formula	space group	system	experiment	theory	calculated band gap [eV]
AgCu7	Fm-3m	-	-	HSEsol	0.00
rhombohedral C4F6	No. 166	biaxially strained by +2% in the (0001) plane	-	PBEsol+D3(BJ)	5.55
monoclinic ZnMgLi2Na2Te4	No. 8	ε_[010] = +2.4%, uniaxial	-	HSE06	1.92
trigonal Mo3S4Te2	No. 156	biaxially strained by -3% in the (0001) plane	-	rev-vdW-DF2	0.00
orthorhombic Cu2Ta	No. 71	-	-	AM05	0.00
Ni2In-type NiMnSi	-	3 GPa	-	HISS	0.00
monoclinic Pb2Sr3Ba3SbGe3	No. 5	biaxially strained by -2% in the (010) plane	-	PBEsol	0.00
monoclinic Zr2TiS5Se	No. 8	-	-	MVS	0.79
monoclinic Al6As3Sb2Bi	No. 12	-	-	r2SCAN	0.00
cubic RhRuZrMg	No. 216	-	-	HSE06	0.00
vacancy-ordered double perovskite SnCs2Cl6	No. 225	-	optical gap 4.4 eV (cubic vacancy-ordered perovskite, powder, optical absorption)	GW (G0W0@PBE)	5.15
rhombohedral BiAgTe2	No. 160	-	BiAgTe2 (rocksalt (B1), Fm-3m): band gap 0.3 eV	TASK	0.80